First-principles data

zinc gallium oxide Zn4Ga2O7 (P63/mmc), +1.5% uniaxial strain along [11-20]
functional: vdW-DF
electron effective mass: 0.21 mₑ

W3MoO12 (Cm), -1.2% uniaxial strain along [100]
functional: DFT-PBEsol
remark: doubtful
electron effective mass: 0.36 mₑ

Bi2Sb2Se3Te3 (Cm), -2% uniaxial strain along [010]
functional: PBE+D3(BJ)
energy relative to the unstrained structure: 2.139 meV atom⁻¹
uniaxial stress σ (positive in tension): -1.149 GPa

cesium zinc zirconium fluoride Cs2Zn3ZrF12 (R-3m), +1.2% biaxial strain in the (0001) plane
functional: DFT (LDA)
V/N: 16.3 Å^3/atom

AsSe3Tl3 (R3m), at 3 GPa
functional: PET-MAD-S 1.6 (machine-learned potential)
V/N: 27.0 Å^3/atom
measured: AsSe3Tl3 (R3m) at ambient pressure: volume = 28.50 Å³/atom (diffraction)

wurtzite ZnSe (P63mc)
functional: PET-OMat-S (machine-learned potential)
bulk modulus B0: 56 GPa
measured: ZnSe (zincblende, F-43m): bulk modulus = 62.4 GPa

Pb3HfZrO7 (I4mm)
functional: MACE-MPA-0 (machine-learned potential)
V/N: 15.7 Å^3/atom

lutetium lanthanum ruthenium silicide LuLaRu6Si4 (P6/mmm)
functional: DFT-PBE
calculated VBM–CBM gap: 0.00 eV

indium gallium nitride InGa4N5 (I-4)
functional: MACE-MPA-0 (machine-learned potential)
C44: 126.6 GPa
Poisson's ratio νH in the Hill approximation: 0.254
calculated Vickers hardness (empirical relation): 13.04 GPa
isotropic aggregate VP: 6.499 km/s
vt (polycrystal): 3.731 km/s
elastic Debye temperature θD: 532.9 K

cubic perovskite CaO3Ti, at 3 GPa
functional: DFT (LDA)
remark: without LO-TO splitting
maximum zone-center phonon frequency (no LO-TO splitting): 645 cm^-1

FePd9 (P-6m2)
functional: DFT-PBE
net magnetic moment μ: 0.57 μB/atom

In2NI (P-6m2)
functional: rVV10
formation energy from the elements: 0.06 eV/atom